{"formula": "FePt4Ni3", "sg": "P4mm", "xc": "DFT (PBEsol)", "formation energy [eV/atom]": -0.1}
{"formula": "Fe4SnGe7", "sg": "Amm2", "case": "+1% biaxial strain in the (100) plane", "xc": "DFT (PBEsol)", "magnetic moment [μB/atom]": 0.4}
{"formula": "In2GaAlSe6", "sg": "R3", "case": "+1% uniaxial strain along [0001]", "xc": "DFT (PBEsol)", "remark": "doubtful", "density of states within about 0.2 eV of the Fermi level [states/eV per atom]": 0.020}
{"formula": "HfTi7Si8", "sg": "Pm", "case": "-1.5% biaxial strain in the (001) plane", "xc": "DFT (PBEsol)", "density of states within about 0.4 eV of the Fermi level [states/eV per atom]": 0.393, "energy relative to the unstrained cell [meV/atom]": 6.895, "mean in-plane stress, positive in tension [GPa]": -4.560}
{"formula": "cubic zinc telluride", "case": "at 2 GPa", "xc": "DFT (PBE)", "remark": "without LO-TO splitting", "highest zone-center phonon [cm-1]": 182, "lab value": "ZnTe (zinc blende, F-43m) at ambient pressure: highest zone-centre phonon = 177 cm⁻¹ (single crystal, 300 K, off-resonance Raman)"}
{"formula": "Ga4AlP5", "sg": "Cm", "xc": "DFT (PBE)", "volume [Å³/atom]": 21}
{"formula": "Sc2AlGaO6", "sg": "Cm", "xc": "rSCAN", "electron effective mass [m_e]": 0.60}
{"formula": "SnSSe", "case": "sheet, +0.8% biaxial strain in its plane", "xc": "DFT (PBEsol)", "calculated smallest direct gap [eV]": 1.377}
{"formula": "α-gallium oxide", "sg": "R-3c", "case": "+1% uniaxial strain along [0001]", "xc": "DFT-LDA", "hole mass (harmonic mean over directions) [m_e]": 1.323, "energy relative to the unstrained cell [meV/atom]": 0.887, "uniaxial stress, positive in tension [GPa]": 2.955}
{"formula": "YScAlN3", "sg": "P3m1", "xc": "GW (G₀W₀@PBE)", "calculated smallest direct gap [eV]": 2.242}
{"formula": "SrMnTiSe4", "sg": "Imma", "xc": "DFT (PBEsol)", "volume [Å³/atom]": 25}
{"formula": "HfTaC2", "sg": "R-3m", "xc": "optB88-vdW", "remark": "doubtful: it includes the strain energy of another functional's geometry", "formation energy [eV/atom]": -0.9}
{"formula": "SbGa4P3As2", "sg": "R3m", "xc": "DFT (r2SCAN)", "remark": "doubtful: it includes the strain energy of another functional's geometry", "formation energy [eV/atom]": -0.2}
{"formula": "Zr2Rh4AlAs", "sg": "R-3m", "xc": "DFT (PBEsol)", "formation energy [eV/atom]": -0.8}
{"formula": "LaPtAl3", "sg": "I4mm", "xc": "DFT (PBEsol)", "remark": "without LO-TO splitting", "highest zone-center phonon [cm-1]": 349}
{"formula": "ZrTiMn4", "sg": "P-3m1", "xc": "DFT (PBE)", "volume [Å³/atom]": 14}